Calculated properties

Ba2IrRhTa2F2 (No. 115) was studied in r2SCAN, where its formation enthalpy equals -1.3 eV per atom. B4NAsSb2 (No. 38) was studied in vdW-DF2, where its formation enthalpy equals 0.6 eV per atom. AgPAsN (No. 24) was studied in PET-OMat-S (machine-learned potential), where its formation enthalpy equals 0.1 eV per atom. Bi4SnTe4 (C2/m) was studied in PBEsol, where its formation enthalpy equals -0.1 eV per atom. Li3NbS2Se2 (Cc) (Cc order with 53% unlike pairs) was studied in PBEsol, where its formation enthalpy equals -1.0 eV per atom. Rb2Li2ZrS4 (No. 21) was studied in LDA (remark: doubtful: it includes the strain energy of another functional's geometry), where its formation enthalpy equals -1.5 eV per atom. Within rev-vdW-DF2, TaMo3S5Te3 (No. 156) is found to have a formation enthalpy of -0.7 eV per atom. SrAu2GeTe4 (I222) was studied in PBEsol, where its formation enthalpy equals -0.4 eV per atom. Within PET-OMat-S (machine-learned potential), ZrPdGe4 (No. 10) is found to have a formation enthalpy of -0.1 eV per atom. Within HSE06, CoAl5 (No. 123) (remark: doubtful: it includes the strain energy of another functional's geometry) is found to have a formation enthalpy of -0.1 eV per atom. Within HSE06, Nb4GaC2 (No. 166) is found to have a formation enthalpy of -0.6 eV per atom. Bi2Si3Se9 (No. 176) was studied in SevenNet-0+D3(BJ) (machine-learned potential), where its formation enthalpy equals -0.3 eV per atom. Within PBEsol+D3(BJ), CsH3Cu2S2O10 (No. 12) (remark: doubtful: it includes the strain energy of another functional's geometry) is found to have a formation enthalpy of -1.3 eV per atom. Within MS1, Hf2PdN (No. 63) (remark: doubtful: it includes the strain energy of another functional's geometry) is found to have a formation enthalpy of -1.2 eV per atom. ZrAgGa (P63/mmc) was studied in OFR2, where its formation enthalpy equals -0.3 eV per atom. Within rMS-RPBEl, Ag2LiSbSe4 (No. 121) is found to have a formation enthalpy of -0.3 eV per atom. Within PET-OMat-S (machine-learned potential), CaMgC2N4 (No. 166) is found to have a formation enthalpy of -0.8 eV per atom. Rh7Cd (No. 225) was studied in HSE06, where its formation enthalpy equals 0.0 eV per atom. Mg3P2O8 (No. 64) was studied in WC (remark: doubtful: it includes the strain energy of another functional's geometry), where its formation enthalpy equals -2.6 eV per atom. In the lab, Mg3P2O8 (P21/c) shows a formation enthalpy of -3780 kJ/mol, or -3.014 eV/atom (powder, 298 K, tabulated thermochemical value). Within PBEsol, CoNi2Pt3Al6 (No. 6) is found to have a formation enthalpy of -0.8 eV per atom. Within LDA, PtCo3Ag3Cu (P-4m2) (remark: doubtful: it includes the strain energy of another functional's geometry) is found to have a formation enthalpy of 0.3 eV per atom. Within r2SCAN, Ta4AlPb (I422) is found to have a formation enthalpy of 0.3 eV per atom. SrPtMnGe2 (I-4m2) was studied in SCAN (remark: doubtful: it includes the strain energy of another functional's geometry), where its formation enthalpy equals -0.8 eV per atom. Within SevenNet-0 (machine-learned potential), HfNb6C2N5 (No. 44) is found to have a formation enthalpy of -0.9 eV per atom. IrPtNi3Al5 (P4mm) was studied in SevenNet-l3i5 (machine-learned potential), where its formation enthalpy equals -0.8 eV per atom. Zr2Ag (I4/mmm) was studied in r2SCAN, where its formation enthalpy equals -0.1 eV per atom. Within PBEsol, Li4FeAs2 (No. 71) is found to have a formation enthalpy of -0.2 eV per atom. Within PET-OMat-S (machine-learned potential), In3AlP2As2 (No. 35) is found to have a formation enthalpy of -0.3 eV per atom. Within r2SCAN+SOC, Y3ScGeBiS2 (Pm) is found to have a formation enthalpy of -1.6 eV per atom. Be2Si2P3As (No. 1) (P1 order with 58% unlike pairs) was studied in PET-OMat-S+D3(BJ) (machine-learned potential), where its formation enthalpy equals -0.3 eV per atom. BiAlO3 (No. 54) was studied in r2SCAN, where its formation enthalpy equals -2.3 eV per atom. Within r2SCAN+rVV10, MoPtSe2Te2 (No. 8) is found to have a formation enthalpy of -0.3 eV per atom.